1. MoVS2Se2 [P-6m2]: PBE+D3(BJ) lattice parameter along the a axis 3.216 angstrom, length of lattice vector c 12.02 angstrom
2. Hf2SnGeO8 [Pm]: DFT-LDA avg. distance from Sn to its 7 NNs 2.150 angstrom, avg. distance from Ge to its 7 NNs 2.065 angstrom
3. lacunar spinel GaTa4Se8, (001) face, 5.2 Å film: GGA-PBE (remark: doubtful: it includes the strain energy of another functional's geometry) E_surf 0.29 J/m2
4. Bi2Te3 [R-3m], sheet, 1 layer: MACE-MPA-0+D3(BJ) (machine-learned potential) energy of cleavage 0.49 J/m2
5. mercury zinc telluride (Hg3ZnTe4) [P-4m2]: DFT-LDA lattice parameter along the a axis 4.458 angstrom, length of lattice vector c 12.68 angstrom
6. alpha-SnSe [Pnma], sheet, 2 layers: HSE ionization potential 4.66 eV [experiment: SnSe (orthorhombic (GeS-type, Pnma)): ionisation energy 4.92 eV ((100) face, XPS secondary cut-off)]
7. c-Si, (111) face, 6.3 Å film, hydrogen-capped: GGA-PBEsol ionization potential 4.89 eV
8. Zr2N2S [P6_3/mmc], chlorine on the sulfur site, 1 in 6: GGA-PBE (remark: doubtful: it includes the strain energy of another functional's geometry) substitution energy 0.40 eV
9. β-Si3N4, (0001) face, 7.3 Å film: SevenNet-l3i5 (machine-learned potential) E_surf 2.71 J/m2 [experiment: Si3N4 (phase not stated): mean surface energy 1.8 J/m² (powder, clean, not oxidised)]
10. SnSi9 [Cm], neutral Sn-on-Si antisite (site 6 of 9), 30-atom cell, Si-rich: GGA-PBE formation enthalpy -0.31 eV
11. stishovite (SiO2), (110) face, 12.0 Å film: BKS (force field) E_surf 2.92 J/m2 [experiment: SiO2 (amorphous): mean surface energy 0.259 J/m² (296 K, surface in air, HF solution calorimetry)]
12. CoIrNi6Ge4Si4 [Pm]: GGA-PBE volume per atom 13.2 Å³/atom